Sc3CoIn2 (P4/mmm) (-2.4% biaxial strain in the (110) plane) was studied in BEEF-vdW, where its magnetic moment equals 0.08 μB/atom. Within optB88-vdW, In2Ti2O7 (C2/m) (biaxial ε_∥ = -3%, (001) plane) is found to have a mean atomic volume of 13.8 Å3/atom. AgTaO3 (C2/m) (-1.6% biaxial strain in the (010) plane) was studied in PBEsol, where its mean atomic volume equals 14.2 Å3/atom. In experiments on unstrained AgTaO3 (R3c), the volume is 12.10 Å³/atom (diffraction). Within r2SCAN, LaRu2SiAs (I4mm) (-1% biaxial strain in the (001) plane) is found to have a theoretical E_gap of 0.00 eV.